With DFT-r2SCAN, we obtain for the (110) surface of CaSrPCl in P4/mmm (15.2 Å film) a computed minimum direct band gap of 0.931 eV. With DFT-HSE06, we obtain for a sheet of PbZnTe2 in P63mc (1 layer) a computed minimum direct band gap of 2.173 eV. Calculations on the (11-20) surface of AlBN2 in P3m1 (4.3 Å film) with TPSS yield a computed minimum direct band gap of 2.202 eV. Calculations on the (11-20) surface of wurtzite ZnS in P6_3mc (3.8 Å film) with HSE06@PBE yield a computed minimum direct band gap of 4.237 eV. In experiments on bulk ZnS (2H, P63mc), the band gap is 3.91 eV (2 K, gap at Gamma). With HSE06+D3(BJ), we obtain for the (11-20) surface of HgZnSTe in P3m1 (6.5 Å film) a computed minimum direct band gap of 2.291 eV. With DFT (LDA), we obtain for the (11-20) surface of TlScS2 in P6_3/mmc (3.7 Å film) a computed minimum direct band gap of 2.422 eV. Calculations on the (001) surface of low cristobalite (SiO2) (10.6 Å film) with HSE06@PBE yield a computed minimum direct band gap of 5.565 eV. Experimentally, bulk SiO2 (P42/mnm) has an optical gap of 8.75 eV (single crystal, 290 K, optical absorption threshold). With HSE06@PBE, we obtain for the (010) surface of ordered Ga0.25Al0.75N in Cm (4.7 Å film) a computed minimum direct band gap of 2.971 eV. As measured, Ga0.25Al0.75N (alloy, wurtzite, P63mc) has a band gap of 5.25 eV (film, 300 K, deep-UV photoluminescence). With DFT-PBEsol, we obtain for the (010) surface of K4HfCS6 in Imm2 (11.3 Å film) a computed minimum direct band gap of 1.793 eV. Calculations on the (11-20) surface of CaCN2 in R-3m (7.4 Å film) with HSE06@PBE yield a computed minimum direct band gap of 4.257 eV. Calculations on a (10-10) film of Al5GaN6 (about 9 Å thick ({11-20} on the underlying hexagonal axes)) with HSE06@PBE yield a computed minimum direct band gap of 4.114 eV. With DFT-PBE, we obtain for the (010) surface of P2Te3 in Pnma (3.8 Å film) a computed minimum direct band gap of 1.319 eV. With HSE06@PBE, we obtain for the (110) surface of cubic K2SiF6 in Fm-3m (5.8 Å film) a computed minimum direct band gap of 8.795 eV. In the lab, bulk K2SiF6 (Fm-3m) shows an optical gap of 9.6 eV (powder, 7.3 K, exciton peak in synchrotron VUV luminescence excitation spectrum). Calculations on BN in F-43m with DFT-HSE06 yield a computed minimum direct band gap of 10.61 eV. When BN (hexagonal (layered), P63/mmc) is measured, the smallest direct gap is 6.42 eV (film, 300 K, photocurrent excitation spectroscopy). Calculations on the (11-20) surface of CaCdGeP2 in P63mc (7.9 Å film) with DFT-PBEsol (remark: doubtful: the gap is so narrow that the bands may be crossed or inverted) yield a computed minimum direct band gap of 0.156 eV. Calculations on HfO2 in P42/nmc with HSE06@PBE yield a computed minimum direct band gap of 6.588 eV. In the lab, HfO2 (phase not stated) shows a smallest direct gap of 5.9 eV. With HSE06@PBE, we obtain for the (11-20) surface of Sn2GeSeTe2 in P3m1 (8.7 Å film) a computed minimum direct band gap of 1.142 eV. Calculations on the (11-20) surface of BiLiO3 in R-3c (10.9 Å film) with TPSS yield a computed minimum direct band gap of 0.169 eV. Measurements on bulk BiLiO3 (Pccn) find an optical gap of 1.63 eV (diffuse reflectance). Calculations on the (001) surface of Ta2MgO6 in P4_2/mnm (13.8 Å film) with HSE06@PBE yield a computed minimum direct band gap of 4.687 eV. Measurements on bulk Ta2MgO6 (P42/mnm) find a band gap of 4.28 eV (absorption edge in optical transmission). With DFT-PBEsol, we obtain for the (001) surface of diamond-cubic Ge in Fd-3m (10.0 Å film, hydrogen-capped) a computed minimum direct band gap of 1.089 eV. With PBE+D3(BJ), we obtain for Sb2Te3 in Pnma a computed minimum direct band gap of 0.415 eV. Calculations on the (010) surface of NbTaAsP in Imm2 (3.4 Å film) with DFT-r2SCAN (remark: doubtful: the gap is so narrow that the bands may be crossed or inverted) yield a computed minimum direct band gap of 0.102 eV. Calculations on an ultrathin sheet of WS2 in P6_3/mmc (1 layer) with DFT-HSE06 yield a computed minimum direct band gap of 2.448 eV. Experiment gives bulk WS2 (P63/mmc) a smallest direct gap of 2.0 eV (300 K, A exciton transition energy, exciton binding not added). Calculations on ScGe2SbSe5 in P3m1 with DFT-HSE06 yield a computed minimum direct band gap of 0.991 eV. Calculations on AlGa2P3 in Cmc21 with PBE0@PBE yield a computed minimum direct band gap of 3.034 eV. Calculations on the (11-20) surface of B2NP in R3m (8.7 Å film) with DFT-PBEsol yield a computed minimum direct band gap of 0.904 eV. Calculations on the (010) surface of ordered Ga0.5Al0.5N in Cm (6.3 Å film) with DFT-PBEsol yield a computed minimum direct band gap of 2.317 eV. Calculations on the (110) surface of anatase-type SnO2 (4.3 Å film) with DFT-PBE yield a computed minimum direct band gap of 1.471 eV. As measured, bulk SnO2 (rutile, P42/mnm) has a band gap of 3.7 eV (0 K). Calculations on AlB2N3 in Cm with DFT (LDA) yield a computed minimum direct band gap of 3.194 eV. Calculations on the (010) surface of arsenopyrite FeAsS (8.4 Å film) with DFT-HSE06 (remark: doubtful: the step to a band edge, which was taken from another method's bands, may not hold here) yield a computed minimum direct band gap of 1.023 eV. As measured, bulk FeAsS (P21/c) has a band gap of 0.78 eV. Calculations on LiI in Fm-3m with HSE06@PBE yield a computed minimum direct band gap of 5.182 eV. When it is measured, the band gap is 6.0 eV. With DFT-PBE, we obtain for the (010) surface of orthorhombic PbCsBr3 in Pnma (7.0 Å film) a computed minimum direct band gap of 3.130 eV.